Computed values

[MACE-MPA-0 (machine-learned potential)] RuCu3Al4 intermetallic (space group P4/mmm) (remark: without LO-TO splitting): highest Γ-point phonon frequency = 347 cm-1
[PET-MAD-S 1.6 (machine-learned potential)] MgYSn2 intermetallic (space group P4/mmm) (remark: without LO-TO splitting): highest Γ-point phonon frequency = 215 cm-1
[PET-OMat-S+D3(BJ) (machine-learned potential)] Co2SbAsS2 (space group P21), +3% uniaxial strain along [001], other dimensions held (remark: without LO-TO splitting): highest Γ-point phonon frequency = 376 cm-1
[PBEsol] Cu2ZnSnS4 (space group I-42m) (remark: without LO-TO splitting): highest Γ-point phonon frequency = 343 cm-1 [measured: Cu2ZnSnS4 (I-4): highest zone-centre phonon = 352 cm⁻¹ (single crystal, polarised Raman scattering)]
[rVV10] GeBi4Te7 (space group P-3m1), -3% biaxial strain in the (0001) plane, other dimensions held (remark: without LO-TO splitting): highest Γ-point phonon frequency = 151 cm-1
[PBEsol] cubic perovskite KO3Ta, initialized in the P4mm phase (remark: without LO-TO splitting): highest Γ-point phonon frequency = 528 cm-1 [measured: highest zone-centre phonon = 543 cm⁻¹ (powder, 300 K, infrared reflectivity)]
[CHGNet 0.3.0 (machine-learned potential)] Fe2Na2OSe2 (space group I4/mmm) (remark: without LO-TO splitting): highest Γ-point phonon frequency = 393 cm-1
[HSE06] Fe2Al3 intermetallic (space group P-3m1), keeping the Fe2Ga3 lattice (remark: without LO-TO splitting): highest Γ-point phonon frequency = 377 cm-1
[HSE06] Al2AsGa2N3 (space group Cmm2), keeping the Ga2Al2N3P lattice (remark: without LO-TO splitting): highest Γ-point phonon frequency = 612 cm-1
[PBEsol] HfGe2 (space group P6222) (remark: without LO-TO splitting): highest Γ-point phonon frequency = 222 cm-1
[HSE06] ZrRhNiCu intermetallic (space group Pmmm) (remark: without LO-TO splitting): highest Γ-point phonon frequency = 237 cm-1
[HSE06] HfAuLi2 intermetallic (space group F-43m), keeping the HfAuZn2 lattice (remark: without LO-TO splitting): highest Γ-point phonon frequency = 390 cm-1
[PET-OMAD-S (machine-learned potential)] B4CO4 (space group I-4) (remark: without LO-TO splitting): highest Γ-point phonon frequency = 1169 cm-1
[PBEsol] potassium zinc phosphide KZn4P3 (space group R-3m) (remark: without LO-TO splitting): highest Γ-point phonon frequency = 329 cm-1
[r2SCAN] barium copper bismuth telluride BaCuBiTe3 (space group P2_1/m) (remark: without LO-TO splitting): highest Γ-point phonon frequency = 157 cm-1
[PBEsol] barium strontium silicide BaSrSi (space group Pnma) (remark: without LO-TO splitting): highest Γ-point phonon frequency = 219 cm-1
[LDA] At2Br (space group C2) (remark: without LO-TO splitting): highest Γ-point phonon frequency = 156 cm-1
[PBEsol] AsCaNPt (space group P4/nmm) (remark: without LO-TO splitting): highest Γ-point phonon frequency = 793 cm-1
[r2SCAN] Ra2LaSbO6 (space group R-3) (remark: doubtful: the cell may not be fully relaxed; without LO-TO splitting): highest Γ-point phonon frequency = 718 cm-1
[r2SCAN] GeRb2Se4Zn (space group I-42m) (remark: without LO-TO splitting): highest Γ-point phonon frequency = 282 cm-1
[PBEsol] GaLiSSe (space group I2_12_12_1) (remark: without LO-TO splitting): highest Γ-point phonon frequency = 372 cm-1
[HSE06] zirconium aluminum carbide Zr2AlC (space group P6_3/mmc), keeping the Nb2AlC lattice (remark: without LO-TO splitting): highest Γ-point phonon frequency = 690 cm-1
[r2SCAN] Br4Cl2CsLiSn (space group C2), -2% equibiaxial strain in (001) (remark: without LO-TO splitting): highest Γ-point phonon frequency = 301 cm-1
[MACE-MPA-0 (machine-learned potential)] TaCuAl (space group Imma) (remark: without LO-TO splitting): highest Γ-point phonon frequency = 438 cm-1
[PET-MAD-S 1.6 (machine-learned potential)] BIn3P2Sb2 (space group Pmm2) (remark: without LO-TO splitting): highest Γ-point phonon frequency = 494 cm-1
[LDA] PbSeSnTe3Zn2 (space group Pm) (remark: without LO-TO splitting): highest Γ-point phonon frequency = 205 cm-1
[PBEsol] wolframite NiO4W, -3% equibiaxial strain in (100) (remark: not the ground state; without LO-TO splitting): highest Γ-point phonon frequency = 837 cm-1 [measured: unstrained NiO4W (monoclinic wolframite, P2/c): highest zone-centre phonon = 892 cm⁻¹ (single crystal, 300 K, polarized Raman scattering)]
[vdW-DF-C09] NbPSi (space group P4/nmm), strained +4.5% in shear between [001] and [110] (remark: without LO-TO splitting): highest Γ-point phonon frequency = 474 cm-1
[HSE06] ordered CdGeAs0.5P1.5 (space group C2), uniaxial strain ε = +1% along [100] (remark: without LO-TO splitting): highest Γ-point phonon frequency = 381 cm-1
[HSE06] hafnium zirconium titanium nitride Hf2ZrTi3N6 (space group C2/m) (remark: without LO-TO splitting): highest Γ-point phonon frequency = 557 cm-1
[PET-OMat-S (machine-learned potential)] CdZnSeTe (space group R3m), on the lattice of HgZnSeTe (remark: without LO-TO splitting): highest Γ-point phonon frequency = 169 cm-1
[PBEsol] iron cobalt germanide Fe2CoGe (space group P4/mmm), -0.5% equibiaxial strain in (100) (remark: without LO-TO splitting): highest Γ-point phonon frequency = 296 cm-1